Simulation summary

PET-MAD-S 1.6 (machine-learned potential) gives BeCd₂HgTe₄ [Pm, No. 6] (biaxially strained by -0.75% in the (010) plane) a mean atomic volume of 31.4 Å3/atom.
PET-OMat-S (machine-learned potential) predicts that Hf₂ZrV [Imm2, No. 44] has a mean atomic volume of 20.6 Å3/atom.
PBEsol predicts that Pd₄Co₂Si₃ [Amm2, No. 38] (AFM stacking of FM (010) layers) has a mean atomic volume of 12.8 Å3/atom.
revPBE predicts that CaF2-type CoSi₂ (biaxially strained by -0.75% in the (110) plane) has a mean atomic volume of 13.0 Å3/atom. As measured, unstrained CoSi2 (Fm-3m) has a volume of 12.87 Å³/atom (diffraction).